Calculated properties

Within RPA@r2SCAN, InGa$_2$ (space group I4/mmm) (remark: doubtful: it includes the strain energy of another functional's geometry) is found to have a formation energy of 0.1 eV per atom. Within HSE06 hybrid DFT, YIrIn (space group C2/m) is found to have a lowest optical phonon at the zone centre (negative if imaginary) of 69.51 cm⁻¹. La$_2$Cu$_6$Al (space group P$\bar{3}$m1) was studied in DFT (PBEsol), where its volume equals 17 Å³ per atom. Within r2SCAN meta-GGA, YTi$_2$As$_3$ (space group I4/mmm) is found to have a volume of 20 Å³ per atom. Within r2SCAN meta-GGA, LaCuSb$_2$O$_7$Cl (space group P4/mmm) (at a pressure of 6 GPa) (remark: doubtful: the average over energy may be far from the value at the Fermi level itself, and can even change the other way) is found to have a density of states within about 0.4 eV of the Fermi level of 0.082 states/eV per atom. Within mBEEF, FeCo$_5$Al$_4$ (space group P4/mmm) (at a pressure of 20 GPa) is found to have a density of states within about 0.2 eV of the Fermi level of 0.240 states/eV per atom, a spin polarisation near the Fermi level of 54.03 % and a largest spin moment on one atom of 2.915 μB. Within MACE-MPA-0 (machine-learned potential), CrRh$_2$ (space group Cm) is found to have a formation energy of -0.1 eV per atom. Cd$_4$Sb$_2$Te (space group I4/mmm) was studied in HSE06 hybrid DFT, where its formation energy equals 0.2 eV per atom. TaMo$_3$Se$_6$Te$_2$ (space group P3m1) was studied in DFT-LDA, where its theoretical band gap equals 0.0 eV. HfTi2Se6 (space group C2/m) was studied in r2SCAN+D3(BJ), where its density equals 5.850 g/cm³, its mean distance to the nearest neighbour equals 2.562 Å, its lattice constant a equals 16.23 Å, its lattice constant b equals 3.618 Å, its lattice constant c equals 7.545 Å and its β of the conventional cell equals 106.5 °. Within HSE06+D3, C$_6$Cl$_4$O$_2$ (space group P2$_1$/c) is found to have a theoretical band gap of 2.6 eV. SnPbSeTe (space group R3m) was studied in HSE06 hybrid DFT (remark: doubtful: it includes the strain energy of another functional's geometry), where its formation energy equals -0.4 eV per atom. Ag2HgSnSTe3 (space group Cm) (+1.6% biaxial strain in the (010) plane, other dimensions held) was studied in PET-OMat-S (machine-learned potential), where its energy relative to the unstrained cell equals 4.205 meV/atom and its mean in-plane stress, positive in tension equals 1.246 GPa. Within r2SCAN meta-GGA, Mn3Cu5 (space group P2/m) is found to have a density of states within about 0.4 eV of the Fermi level of 0.477 states/eV per atom and a largest spin moment on one atom of 3.999 μB. Within SevenNet-0 (machine-learned potential), Sc2PSbO8 (space group Cmmm) (remark: without LO-TO splitting) is found to have a highest zone-center phonon of 791 cm⁻¹. As measured, CuAlSe2 (I-42d) has a volume of 21.54 Å³/atom (diffraction). Within SG4, copper aluminum diselenide (CuAlSe$_2$) (space group Pmn2$_1$) is found to have a volume of 21 Å³ per atom. Ta$_2$W$_3$Al$_2$ (space group R$\bar{3}$m) was studied in r2SCAN meta-GGA, where its density equals 14.15 g/cm³, its mean distance to the nearest neighbour equals 2.682 Å, its lattice constant a equals 4.537 Å, its lattice constant c equals 19.11 Å and its mean distance from the Al site to its 8 nearest neighbours equals 2.768 Å. Li$_2$BaCrO$_4$ (space group I$\bar{4}$2m) (same cell size and shape as Li$_2$SrCrO$_4$) was studied in r2SCAN meta-GGA, where its elastic constant C44 equals 12.45 GPa, its largest spin moment on one atom equals 1.587 μB, its Poisson's ratio (Hill average) equals 0.396, its longitudinal speed of sound in a polycrystal equals 6.006 km/s, its transverse speed of sound in a polycrystal equals 2.497 km/s and its elastic Debye temperature equals 370.3 K. LiNbCoAl (space group F$\bar{4}$3m) (uniaxially strained by -0.8% along [110]) was studied in HSE06 hybrid DFT, where its onset of strong absorption (10 per μm) equals 1.767 eV, its reflectance at 589 nm equals 55.66 %, its refractive index at 589 nm equals 6.454, its extinction coefficient at 589 nm equals 1.630, its refractive index at 193 nm equals 1.679 and its extinction coefficient at 193 nm equals 2.083. As measured, unstrained RbCaH3 (Pm-3m) has a volume of 18.80 Å³/atom (diffraction). Within PET-OMat-S (machine-learned potential), RbCaH3 (space group Pm-3m) (+2.4% biaxial strain in the (001) plane) is found to have a volume of 19 Å³ per atom. BeAs$_2$ (space group C2/c) (at a pressure of 8 GPa) was studied in revTPSS, where its hole mass (harmonic mean over directions) equals 0.171 m_e. MnCoBi$_3$ (space group Cmmm) was studied in r2SCAN meta-GGA, where its volume equals 25 Å³ per atom. In experiments on unstrained MgGeP2 (sphalerite, F-43m), the band gap is 2.0 eV. chalcopyrite magnesium germanium phosphide (+1% (001) biaxial strain) was studied in HSE12, where its theoretical smallest direct gap equals 2.243 eV and its median energy of the optical transitions equals 5.330 eV. In the lab, CsPbBr3 (Pm-3m) shows a volume of 40.45 Å³/atom (diffraction). Within MACE-MPA-0 (machine-learned potential), cubic cesium lead bromide is found to have a volume of 43 Å³ per atom.